Simulation summary

We ran PBEsol on B2Ir3Th in P6/mmm and found that its calculated density is 16.79 g/cm³ and its density of states at the Fermi level is 0.37 per eV per atom. We ran r2SCAN, of the electrons alone, at long wavelengths on AlBi2O6Sc in R3 and found that its refractive index n is 2.345 and its refractive index anisotropy (Δn) is 0.063. We ran r2SCAN on WAl5 in R-3c and found that its r2SCAN resistivity of a square wire of width 8 nm at room temperature is 45.0 uOhm cm. When Ba(N3)Br in P21/m is calculated with r2SCAN, the frequency of the highest optical mode at q = 0 neglecting LO–TO splitting is 2135 cm⁻¹, the frequency of the most intense Raman mode in the 120–400 cm⁻¹ range is 193 cm⁻¹, the absolute Raman efficiency of the dominant line in the 120–400 cm⁻¹ window is 279.2 10⁻⁹ per cm and steradian, the total Raman scattering efficiency in the 120–400 cm⁻¹ range (excluding LO modes) is 613.1 10⁻⁹ per cm and steradian and the area of the dominant Raman band in the 120–400 cm⁻¹ window normalised to the whole-spectrum area is 35 %. We ran HSE06 on Cu2Nb8O21 in C2/m and found that its calculated electronic band gap is 2.1 eV. Experimentally, it has a band gap of 1.65 eV (powder, UV-vis diffuse reflectance). When 1T-Nb2CS2 in P-3m1 is calculated with PBEsol with the coupling to phonons, the Sommerfeld constant γ is 4.24 mJ/(mol K²). When Ca2NbO6Sc in C2/m is calculated with a symmetry test for piezoelectricity, the largest ratio of the squared effective piezoelectric coefficient e31,f to the absolute permittivity is 0.0 GPa, the hydrostatic piezoelectric charge coefficient is 0.0 pC/N, the highest piezoelectric charge constant in shear is 0.0 pC/N and the maximum thickness-shear electromechanical coupling coefficient k² is 0.0 %. When In4O9Y2 in P-3 is calculated with r2SCAN, the V/N is 13 Å^3/atom.